Computed values

rhombohedral NbZnLaPbO6 (space group R3, #146) | SevenNet-0 (machine-learned potential) | volume per atom 13.6 Å3/atom
TmBi2O4Br (space group P4/mmm) | DFT-HSE06 | volume per atom 17.2 Å3/atom; vs measured: volume 16.95 Å³/atom (diffraction)
Zn2SeS (space group P-4m2), 1 + 1 superlattice | r2SCAN+D3(BJ) | volume per atom 20.8 Å3/atom
Sc2PN (space group P4/mmm), at 4.5 GPa | optB88-vdW | volume per atom 14.7 Å3/atom
tetragonal Cd2SnPbAs4 (cadmium tin lead arsenide) (space group I-42m, #121) | DFT-r2SCAN | volume per atom 29.2 Å3/atom
Sr2PbS3 (space group P-3m1) | DFT-PBEsol | volume per atom 26.4 Å3/atom
orthorhombic V2MoTi intermetallic (space group Immm, #71) | DFT-HSE06 | volume per atom 14.4 Å3/atom
tetragonal Ti3WAl2 intermetallic (space group P4/mmm, #123) | DFT-PBEsol | volume per atom 15.8 Å3/atom
tetragonal TiTaWRu intermetallic (space group P4mm, #99) | DFT-r2SCAN | volume per atom 15.7 Å3/atom
trigonal Cs2NaTa3O9 (cesium sodium tantalum oxide) (space group P-3m1, #164) | r2SCAN-L | volume per atom 13.5 Å3/atom
B19 TiAu (space group Pmma) | DFT-PBEsol | volume per atom 16.2 Å3/atom; vs measured: TiAu (Pm-3m): volume 17.23 Å³/atom (diffraction)
orthorhombic La2Ga3C (lanthanum gallium carbide) (space group Imm2, #44) | DFT-r2SCAN | volume per atom 20.6 Å3/atom
rhombohedral SbInSe3 (space group R3c, #161) | DFT-HSE06 | volume per atom 29.0 Å3/atom
orthorhombic Mn4PtNi intermetallic (space group Cmmm, #65) | DFT-PBEsol (remark: doubtful) | volume per atom 11.7 Å3/atom
monoclinic ordered Zn0.5Cd0.5P2 (space group Pc, #7) | SevenNet-0 (machine-learned potential) | volume per atom 22.0 Å3/atom
RbIO3 (space group R3m) | DFT (LDA) | volume per atom 16.4 Å3/atom; vs measured: RbIO3 (Pm-3m): volume 18.47 Å³/atom (diffraction)
monoclinic Y2Se3 (yttrium selenide) (space group C2/m, #12), -3% biaxial strain in the (001) plane | DFT-HSE06 | volume per atom 27.8 Å3/atom
tetragonal GeBiO2I (space group I4mm, #107) | DFT-HSE06 | volume per atom 20.9 Å3/atom
monoclinic Nb2MgO2F8 (space group C2/m, #12) | rVV10 | volume per atom 15.9 Å3/atom
spinel Sn3N4 (space group Fd-3m, #227) | TM | volume per atom 13.2 Å3/atom
tetragonal Zr2TaIr intermetallic (space group P42/mmc, #131) | DFT-r2SCAN | volume per atom 18.7 Å3/atom
K2Li2SnTe4 (space group C222) | DFT-r2SCAN | volume per atom 35.2 Å3/atom
monoclinic Cu2GaS3 (copper gallium sulfide) (space group Cm, #8) | MACE-MPA-0 (machine-learned potential) | volume per atom 18.8 Å3/atom
monoclinic Ti2MoGa2 intermetallic (space group C2/m, #12) | r2SCAN+SOC | volume per atom 15.6 Å3/atom
tetragonal Mn4BC (space group I422, #97) | DFT-HSE06 | volume per atom 8.2 Å3/atom
rhombohedral CsNdO2 (cesium neodymium oxide) (space group R-3m, #166), at 8 GPa | DFT-PBEsol | volume per atom 17.6 Å3/atom; vs measured: CsNdO2 (P63/mmc) at ambient pressure: volume 20.03 Å³/atom (diffraction)
tetragonal GeP (space group I4mm) | DFT (LDA) | volume per atom 17.2 Å3/atom; vs measured: GeP (C2/m): volume 20.75 Å³/atom (90 K, diffraction)
tetragonal YScIn2N4 (yttrium scandium indium nitride) (space group P4/mmm, #123) | vdW-DF3-opt1 | volume per atom 12.8 Å3/atom
orthorhombic YSc2InN4 (yttrium scandium indium nitride) (space group Pmmm, #47), +1.5% biaxial strain in the (010) plane | TM | volume per atom 12.8 Å3/atom
monoclinic RbKAuAs (rubidium potassium gold arsenide) (space group P21/m, #11), -2.25% biaxial strain in the (010) plane | DFT-PBEsol | volume per atom 29.6 Å3/atom
tetragonal ordered CdGe0.5Si0.5Bi2 (space group I-4, #82) | DFT-r2SCAN | volume per atom 34.2 Å3/atom
orthorhombic Co2Ca2BSi (space group Immm, #71) | DFT-HSE06 | volume per atom 17.6 Å3/atom